First-principles data

Cr$_{3}$Ni [Pm$\bar{3}$n, #223], Zn-for-Ni substitution (Zn$_{Ni}$), 1-in-8 replacement
functional: DFT (r2SCAN)
electronic DOS in a window of about ±0.4 eV centered on the Fermi energy: 1.262 states/eV per atom

K$_{2}$SrBe$_{2}$F$_{8}$ [R$\bar{3}$m, #166], B-for-Be substitution (B$_{Be}$), 1-in-8 replacement
functional: MACE-MPA-0 (machine-learned potential)
ΔE$_{sub}$: 2.37 eV

Sc$_{3}$Te [Cmcm, #63]
functional: AM05
ΔE$_{f}$: -0.65 eV/atom

monoclinic ZrO2 [P21/c]
functional: DFT (PBEsol)
volume per atom: 11.6 Å3/atom
measured: volume = 11.73 Å³/atom (298 K, diffraction)

Cd$_{2}$Hg$_{2}$STe$_{3}$ [R3m, #160]
functional: Stillinger-Weber (force field)
remark: without LO-TO splitting
highest-frequency Γ mode without LO–TO splitting: 315 cm^-1

RuCo4Ni [Amm2], (110) surface, 6.4 Å film
functional: hybrid DFT (HSE06)
work function: 4.41 eV

Ti$_{5}$NbCN$_{5}$ [P3m1, #156], neutral C antisite on the N site (C$_{N}$) (site 5 of 5), 48-atom simulation cell
functional: DFT (PBEsol)
electronic DOS in a window of about ±0.4 eV centered on the Fermi energy: 0.352 states/eV per atom

Cs$_{2}$TaBr$_{6}$ [Fm$\bar{3}$m, #225], (110) slab, thickness t = 15.1 Å
functional: DFT (r2SCAN)
⟨d$_{NN}$⟩: 2.833 Å
film thickness t from the outermost nuclear positions: 15.04 Å
minimum interatomic distance: 2.539 Å

Sr$_{2}$CdAs$_{2}$ [Cmc2$_{1}$, #36], (100) slab, thickness t = 8.8 Å
functional: r2SCAN+D3(BJ)-ATM
electron affinity: 3.06 eV

laitakarite (Bi$_{4}$Se$_{3}$), P-for-Bi substitution (P$_{Bi}$) (3-fold site), 1-in-16 replacement
functional: hybrid DFT (HSE06)
computed HOMO-LUMO energy gap ΔE$_{HL}$: 0.053 eV

Ti2TaBi [P4/mmm]
functional: PET-OMAD-S (machine-learned potential)
lowest optical-branch frequency at the BZ center (negative for an imaginary mode): 97.29 cm^-1

CaMg5Se6 [C2/m]
functional: PET-MAD-S 1.6 (machine-learned potential)
volume per atom: 21.5 Å3/atom

NiAs-type ScTe, (11$\bar{2}$0) slab, thickness t = 18.2 Å
functional: DFT (PBEsol)
surface energy γ: 0.84 J/m2

Cs$_{15}$KCd$_{8}$Pb$_{8}$ [Cm, #8]
functional: r2SCAN+rVV10
computed largest eigenvalue gap in the neighborhood of the Fermi level: 0.345 eV
computed HOMO-LUMO energy gap ΔE$_{HL}$: 0.345 eV

Cd2HgTe3 [Pmn21]
functional: r2SCANh
computed largest eigenvalue gap in the neighborhood of the Fermi level: 0.948 eV
computed HOMO-LUMO energy gap ΔE$_{HL}$: 0.948 eV

ScAgGa [P$\bar{6}$2m, #189], (10$\bar{1}$0) slab, thickness t = 12.8 Å
functional: hybrid DFT (HSE06)
remark: doubtful: it includes the strain energy of another functional's geometry
surface energy γ: 1.40 J/m2

In$_{5}$Al$_{2}$As$_{7}$ [P1, #1], neutral Al vacancy (V$_{Al}$) (site 2 of 2), 28-atom cell, μ$_{i}$ = μ$_{i}$(pure element)
functional: DFT (r2SCAN)
E$_{form}$: 4.21 eV

Y$_{5}$Ge$_{3}$ [P6$_{3}$/mcm, #193]
functional: HSE12s
electronic DOS in a window of about ±0.4 eV centered on the Fermi energy: 0.451 states/eV per atom

Mg$_{2}$Rh$_{5}$B$_{2}$Ge [P4/mbm, #127], Ga-for-Ge substitution (Ga$_{Ge}$), 1-in-4 replacement
functional: optB88-vdW
remark: doubtful: it includes the strain energy of another functional's geometry
ΔE$_{sub}$: -0.40 eV

La$_{2}$OSeF$_{2}$ [R$\bar{3}$m, #166], I-for-Se substitution (I$_{Se}$), 1-in-6 replacement
functional: DFT (r2SCAN)
total spin moment m$_{s}$ of the cell: 1 μ_B
largest on-site spin moment: 0.049 μ_B

MnRhAs [P6$_{3}$mc, #186], (11$\bar{2}$0) slab, thickness t = 4.0 Å
functional: DFT (r2SCAN)
remark: doubtful: it includes the strain energy of another functional's geometry
surface energy γ: 1.20 J/m2

Zr3N2 [R3m], (11-20) surface, 4.8 Å film
functional: DFT (LDA)
remark: doubtful: it includes the strain energy of another functional's geometry
surface energy γ: 2.45 J/m2

BaMg$_{2}$Au$_{4}$Zn [R$\bar{3}$m, #166]
functional: WC
electronic DOS in a window of about ±0.4 eV centered on the Fermi energy: 0.392 states/eV per atom

Ag$_{4}$Al$_{5}$ [P$\bar{1}$, #2], (100) slab, thickness t = 8.1 Å
functional: hybrid DFT (HSE06)
remark: doubtful: it includes the strain energy of another functional's geometry
surface energy γ: 0.95 J/m2